Simulation summary

DFT-r2SCAN run on Zn5S2SeTe2 (R3m, #160), +1.5% strain applied along the [1-100] axis (remark: without LO-TO splitting) finished: highest-frequency Γ mode without LO–TO splitting = 326 cm-1
DFT-PBEsol run on Pb6CdTe7 (I4/mmm) finished: electron effective mass = 0.15 m_0
mBEEF run on ZrAuZn4 (P6/mmm, #191), (11-20) plane strained biaxially by -0.8% finished: DOS within ~0.2 eV of EF = 0.377 states/eV per atom
vdW-DF-cx run on KBa2ReO6 (Fm-3m) finished: ΔHf = -2.52 eV per atom
PET-OMat-S (machine-learned potential) run on HfZrCN (Pmm2, #25) finished: lowest optical-branch frequency at the BZ center (negative for an imaginary mode) = 136.2 cm-1
DFT-r2SCAN run on Ba2NF (R-3m, #166), (0001) plane strained biaxially by +0.8% finished: a-axis length = 4.026 angstrom, unit cell dimension c = 19.76 angstrom, density = 5.524 g/cm³, average nearest-neighbor distance = 2.808 angstrom, distance from nitrogen to the closest atom in its first coordination shell = 2.764 angstrom, longest center-to-vertex distance in the N coordination polyhedron = 2.764 angstrom
DFT-PBEsol run on Ge2BiGaTe5 (Cm, #8), using the Ge2BiSbTe5 cell parameters (remark: doubtful: differences from other cells or methods may come from unequal k-meshes, smearings or other settings; without LO-TO splitting) finished: highest-frequency Γ mode without LO–TO splitting = 181 cm-1
TM run on HgTe (F-43m), -1.5% uniaxial strain along [110] finished: atomic volume = 34.7 Å^3/atom; vs experiment: unstrained HgTe (F-43m): volume = 33.85 Å³/atom (diffraction)
HISS run on MgHg4STe4 (Imm2, #44), -2% strain applied along the [001] axis finished: atomic volume = 31.9 Å^3/atom
r2SCAN+rVV10 run on L12 Fe3Ga (Pm-3m, #221) finished: DOS within ~0.2 eV of EF = 0.385 states/eV per atom, ⟨vF⟩ = 3.595 10⁵ m/s, spin polarization P close to the Fermi level = -46.50 %, largest local magnetic moment (spin contribution) = 2.542 μ_B; vs experiment: Fe3Ga (Fm-3m): ordered moment = 1.5 μB (for Fe, 298 K, site A)
DFT (LDA) run on LaBiO4 (C2/c, #15) (remark: doubtful) finished: reciprocal of the direction-averaged inverse hole effective mass = 2.261 m_0
PBEsol+DMFT run on MoAgPt (I4mm, #107), using the MoRhPt cell parameters finished: largest persistent d-electron local moment in the paramagnet = 0.090 μ_B, largest equal-time local magnetic moment of any d shell = 1.784 μ_B, quasi-particle mass in units of the bare band mass = 1.092
DFT-HSE06 run on Au2AgGa (I4/mmm, #139) finished: computed bandgap energy = 0.00 eV
DFT-r2SCAN run on Al3PBi2 (P3m1, #156) finished: density = 5.250 g/cm³, average nearest-neighbor distance = 2.558 angstrom, a-axis length = 4.282 angstrom, unit cell dimension c = 10.55 angstrom, average nearest-neighbor distance at the 4-coordinate Bi site = 2.694 angstrom
DFT-HSE06 run on In2Ti2O7 (C2/m, #12), (001) plane strained biaxially by -3% finished: longest center-to-vertex distance in the O coordination polyhedron = 1.885 angstrom, lattice strain Δd/d0 of the (001) planes = 3.352 %
TM run on YAg3P (P4mm, #99) finished: atomic volume = 19.1 Å^3/atom